{"compound": "CuH4WNS4", "space_group": "I-4, #82", "method": "MACE-MPA-0+D3(BJ) (machine-learned potential)", "remark": "without LO-TO splitting", "ω_max(Γ) [1/cm]": 3277}
{"compound": "IrCo7", "space_group": "Fm-3m", "method": "LDA (VWN)", "DOS near E_F (about ±0.2 eV) [states/eV per atom]": 1.402, "spin polarization near E_F [%]": -45.47, "maximum site-projected spin moment [Bohr magnetons]": 1.882}
{"compound": "Au2In2SnSb (gold indium tin antimonide)", "space_group": "R3m, #160", "method": "r2SCAN", "average volume per atom [Å³/atom]": 25}
{"compound": "Sr3Ti2SnO9 (strontium titanium tin oxide)", "space_group": "P-3m1, #164", "method": "DD-RSH-CAM", "calculated minimum direct energy gap [eV]": 5.639}
{"compound": "Mg2VO3 (magnesium vanadium oxide)", "space_group": "C2/m, #12", "method": "MS1", "magnetic moment per atom [μ_B/atom]": 0.0}
{"compound": "Ca3PBr3", "space_group": "Pm-3m, #221", "system": "under uniaxial strain of -1% in the [001] direction", "method": "r2SCAN", "remark": "without LO-TO splitting", "ω_max(Γ) [1/cm]": 242}
{"compound": "CaMgSe2 (calcium magnesium selenide)", "space_group": "R-3m, #166", "method": "PET-OMat-S+D3(BJ) (machine-learned potential)", "remark": "without LO-TO splitting", "ω_max(Γ) [1/cm]": 294}
{"compound": "TiNiGe", "space_group": "Pnma", "system": "+2% uniaxial strain along [010]", "method": "PBEsol", "remark": "without LO-TO splitting", "ω_max(Γ) [1/cm]": 311}
{"compound": "Ba2TiPdO6 (barium titanium palladium oxide)", "space_group": "Fm-3m, #225", "method": "PBEsol", "calculated band-gap energy [eV]": 0.6}
{"compound": "Ir3PtSi4", "space_group": "P4/mmm", "method": "PET-OMAD-S (machine-learned potential)", "incompressibility [GPa]": 241}
{"compound": "GaAl3SbAs3", "space_group": "Pmm2, #25", "method": "r2SCAN+D4", "remark": "doubtful", "average electronic part of the relative permittivity": 9.512, "n_∞ (orientational average)": 3.084}
{"compound": "CaRh2InSi", "space_group": "I4mm", "system": "at 5 GPa", "method": "PET-MAD-S 1.6 (machine-learned potential)", "softest optical mode frequency at q = 0 (negative if unstable) [1/cm]": 127.0}
{"compound": "W3MoSe8 (tungsten molybdenum selenide)", "space_group": "P-6m2, #187", "system": "constrained to the W3MoS8 lattice", "method": "HSE06", "calculated band-gap energy [eV]": 1.1}
{"compound": "InGaAlBSb4", "space_group": "Pm", "method": "HSE06", "remark": "doubtful: it includes the strain energy of another functional's geometry", "mixing energy relative to InGaAl2Sb4 and InGaB2Sb4 in the Amm2 structure [meV per atom]": 39.18}
{"compound": "CaMn2Sn2", "space_group": "I4/mmm", "system": "on the lattice of BaMn2Sn2", "method": "PBEsol", "remark": "without LO-TO splitting", "ω_max(Γ) [1/cm]": 199}
{"compound": "Y2PdAg", "space_group": "P4/mmm", "method": "r2SCAN", "ΔH_f [eV per atom]": -0.6}
{"compound": "3R-NbS2", "space_group": "R3m, #160", "system": "+0.75% shear deformation between [11-20] and [1-100]", "observed": "unstrained NbS2 (3-layer polytype, R3m): highest zone-centre phonon = 450 cm⁻¹ (Raman spectroscopy)", "method": "r2SCAN+D3(BJ)", "remark": "without LO-TO splitting", "ω_max(Γ) [1/cm]": 392}
{"compound": "InAl5P6", "space_group": "C222", "method": "LAK", "remark": "doubtful: it includes the strain energy of another functional's geometry", "ΔH_f [eV per atom]": -0.7}
{"compound": "NaBaSrO6I", "space_group": "F-43m", "method": "r2SCAN", "CBM effective mass [m₀]": 0.50}
{"compound": "Mg6SeTe5", "space_group": "R3, #146", "system": "(10-10) biaxial strain, ε = +1%", "method": "BEEF-vdW", "total energy per atom referenced to zero strain [meV per atom]": 1.157, "⟨σ_∥⟩ (tension positive) [GPa]": 0.567}
{"compound": "Au3TaS3Te", "space_group": "R3m", "method": "PBEsol", "remark": "doubtful", "static dielectric constant": 9}
{"compound": "Hg3ZnSeSTe2", "space_group": "Amm2", "method": "LDA", "shear sound speed (polycrystalline) [km/s]": 1.458, "Debye temperature from elastic constants [K]": 160.4}
{"compound": "Be6S5O", "space_group": "P31m, #157", "method": "PBEsol", "static dielectric constant": 8}
{"compound": "BiSb (bismuth antimonide)", "space_group": "R3m, #160", "method": "r2SCAN", "average volume per atom [Å³/atom]": 34}